Computed values

orthorhombic Ag2GeS3 (space group #36) by rVV10 => formation energy -0.23 eV atom⁻¹ [experimental value: formation enthalpy -198 kJ/mol (298 K, EMF)]
hexagonal Sc2Al (space group #194) by PBE+D3 => spin magnetic moment of Sc 0.00 μB
ThSi (space group Pnma) by revPBE => lattice parameter a 8.007 angstrom, b lattice parameter 4.145 angstrom, lattice parameter c 5.919 angstrom [experimental value: a = 7.88, b = 4.15, c = 5.89 Å (diffraction, on the paper's own axes)]
corundum-type Mg4Ta2O9 by MS2 => lattice parameter a 5.148 angstrom, lattice parameter c 13.988 angstrom [experimental value: a = 5.163, c = 14.035 Å (single crystal, single-crystal X-ray diffraction)]
trigonal dichromium nitride (Cr2N) (space group #162) by PBEsol => formation energy -0.54 eV atom⁻¹ [experimental value: formation enthalpy -25.6 kcal/mol, or -0.37 eV/atom (298 K)]
orthorhombic europium(III) fluoride by LAK => mean atomic volume 12.9 Å^3/atom [experimental value: volume 12.74 Å³/atom (diffraction)]
spinel CdCr2Se4 (space group Fd-3m) by HSE06 => electronic contribution to the dielectric constant 8.77 [experimental value: electronic permittivity 11.3 (spinel, 80 K)]
rhombohedral LiBaB9O15 (space group #167) by PBE => mean atomic volume 11.9 Å^3/atom [experimental value: volume 11.43 Å³/atom (diffraction)]
dolerophanite (copper oxysulfate) by r2SCANh => spin magnetic moment of Cu 0.72 μB [experimental value: ordered moment 0.86 μB (monoclinic dolerophanite, for Cu, 1.5 K, neutron powder diffraction)]
ThMn12-type titanium beryllide by vdW-DF2 => C33 299 GPa, C44 122 GPa, C66 117 GPa
CuAl2-type Zr2Ni by optB88-vdW => spin magnetic moment of Ni 0.00 μB
Er3Al5O12 (space group Ia-3d) by PBE+D3 => lattice parameter a 11.970 angstrom [experimental value: a = 11.993 Å (293 K, diffraction)]